r2SCAN, for the best-conducting or the mean polarisation gives Ga2Mg2Zn (space group #139) an energy ħω_pl of the lowest plasma resonance (highest-conductivity or mean polarisation) of 12.92 eV. Experiment gives PbCl2 (Pnma) a band gap of 4.86 eV (probably a direct gap, at an unstated temperature, from optical spectra, on microcrystals embedded in NaCl). hybrid DFT (HSE06) gives lead(II) chloride (space group #225) a theoretical electronic band gap of 4.39 eV. DFT (r2SCAN) predicts that BCa2N2Rh (space group #123) has an atomic volume of 14.2 Å³ per atom. r2SCAN+rVV10 predicts that KAuPo (space group P63/mmc) has a magnetic moment of 0.00 Bohr magnetons per atom. DFT (r2SCAN) predicts that MgN4Ti3 (space group #221) has a ΔE vs. competing phases of 7 meV/atom and a density of states at the Fermi energy of 0.24 per eV per atom. r2SCAN+rVV10 gives BrCl2CsGe (space group #8) an E_form of -1.48 eV/atom. r2SCAN+rVV10 gives Br8Cd3K2 (space group #166) an atomic volume of 32.8 Å³ per atom. a learned potential, quasi-harmonic to first order, on a structure that the potential relaxed and DFT didn't predicts that Ga5Si11As4 (space group P-4m2) has an α_L (directional avg., 300 K, ML potential) of 4.1 ppm/°C, a mean linear thermal expansion coefficient from 300 to 1000 K predicted by a machine-learning potential of 5.0 ppm/°C, a thermodynamic Grüneisen parameter at 300 K computed with a machine-learned interatomic potential of 0.63, a (∂P/∂T)_V at 300 K from a machine-learned interatomic potential of 1.06 MPa/K, an a-axis CTE at 300 K (MLIP) of 3.8 ppm/°C and a linear thermal expansion coefficient along the b axis at 300 K from a machine-learned potential of 3.8 ppm/°C. DFT (r2SCAN) gives Ba3F2N2Sr (space group #8) an optical dielectric constant calculated with r2SCAN of 4.86. DFT (r2SCAN) gives H3Li3Pt2 (space group #139) an E_form of -0.49 eV/atom. DFT (r2SCAN) gives antifluorite dimagnesium carbide a magnetic moment of 0.00 Bohr magnetons per atom. r2SCAN+rVV10 predicts that AgCdSe2Tl (space group #156) has an E_form of -0.44 eV/atom. r2SCAN+rVV10 gives B2Ir2La (space group #70) an atomic volume of 15.2 Å³ per atom. DFT (r2SCAN) predicts that O12TeY6 (space group #148) (remark: without LO-TO splitting) has a highest Γ-point phonon frequency of 702 cm-1. DD-r2SCANH with spin-orbit coupling gives Cl2Sn2Te (space group #166) a DD-r²SCANH direct–fundamental gap difference E_g,dir − E_g of 0.00 eV. DFT (r2SCAN) gives Be2H2Th (space group #53) a ρ_calc of 7.44 g/cm^3, a ΔE vs. competing phases of 88 meV/atom, a cohesive energy per atom of 3.95 eV/atom and a density of states at the Fermi energy of 0.13 per eV per atom. DFT (r2SCAN) predicts that GeNaP (space group #160) has a magnetic moment of 0.00 Bohr magnetons per atom. DFT (r2SCAN) gives CaO6PbTi2 (space group #38) a ρ_calc of 5.72 g/cm^3 and a cohesive energy per atom of 6.11 eV/atom. r2SCAN+D3 predicts that NbRb3S4 (space group #217) has a theoretical Kane energy E_P of the lowest direct interband transition of 1.29 eV. hybrid DFT (HSE06) predicts that stannous sulfate (space group #62) has an optical dielectric constant of 3.09, a frequency of the softest optical mode at the Brillouin-zone center of -22 cm-1 and a highest phonon frequency at Γ with the non-analytical term correction of 1220 cm-1. DFT (r2SCAN) predicts that CsF6LuRb2 (space group #225) has an atomic volume of 23.4 Å³ per atom. As measured, NaAlO2 (Pna21) has a formation enthalpy of -1133 kJ/mol, or -2.936 eV/atom (298 K). DFT (r2SCAN) predicts that NaAlO2 (space group Fd-3m) has an E_form of -2.49 eV/atom. DFT (PBEsol) gives Ba3SrSn3Si (space group Pmm2) a magnetic moment of 0.00 Bohr magnetons per atom. DFT (r2SCAN) predicts that Cd5Ni3Sr (space group #107) (remark: the magnetic order is undecided) has a magnetic moment of 0.02 Bohr magnetons per atom. r2SCAN+rVV10 with independent particles and HSE06's gap predicts that AsSeI (space group P3m1) has an ε_∞ (IPA) of 14.06, a polarization-dependent absorption edge shift of 0.00 eV and an optical absorption coefficient α at 589 nm of 25.11 per μm. r2SCAN+rVV10 gives BiSbTh (space group #129) an atomic volume of 30.7 Å³ per atom. r2SCAN+rVV10 gives Hf2InN (space group P63/mmc) a ρ_calc of 12.17 g/cm^3, a ΔE vs. competing phases of -28 meV/atom, a cohesive energy per atom of 6.39 eV/atom and a density of states at the Fermi energy of 0.36 per eV per atom. isotropic Eliashberg theory in r2SCAN predicts that Ga2NbZr3 (space group #164) has a T_c (isotropic Migdal–Eliashberg) of 4.2 K. r2SCAN+rVV10 predicts that sodium sulphide (space group #160) has a magnetic moment of 0.00 Bohr magnetons per atom. phonons alone in r2SCAN, at 300 K gives titanium arsenide (space group #194) an electronic mean free path ℓ at T = 300 K calculated with r²SCAN of 6.7 nm. DFT (PBEsol) predicts that LiPt (space group #187) has an electrical resistivity due to phonon scattering at 300 K along the least resistive direction, with spin-orbit interaction of 4.25 uOhm cm, a resistivity anisotropy ρ_max/ρ_min with SOC of 3.47, a phonon-limited resistivity at 77 K from the Ziman formula, including spin-orbit coupling of 0.90 uOhm cm, a temperature coefficient of the phonon-limited resistivity at 300 K with spin-orbit coupling of 0.364 % per K, a Drude momentum relaxation time at T = 300 K including spin–orbit interaction of 22.6 fs and a Drude plasma frequency ω_p from PBEsol with SOC of 6.23 eV. DFT (r2SCAN) gives As2Na2NiRu (space group #11) an atomic volume of 18.2 Å³ per atom.